Computed values

At the DFT-PBE level, monoclinic IrRuLi4O6 (space group C2, no. 5) shows a net spin moment of 0.2 μB per atom.
According to DFT (r2SCAN), orthorhombic NiCoFePd (space group Pmm2, no. 25) has a net spin moment of 1.5 μB per atom. When Fe0.25Co0.25Ni0.25Pd0.25 (alloy, Fm-3m) is measured, the saturation moment per atom is 1.458 μB (50 K, isothermal magnetization curve).
According to HSE06@PBE, Ba2LaRuO6 (space group P-1) (+1% uniaxial strain along [100]) has a net spin moment of 0.3 μB per atom.
At the DFT-PBEsol level, face-centered cubic nickel shows a net spin moment of 0.6 μB per atom. When Ni (Fm-3m) is measured, the saturation moment per atom is 0.61 μB (fcc, 298 K).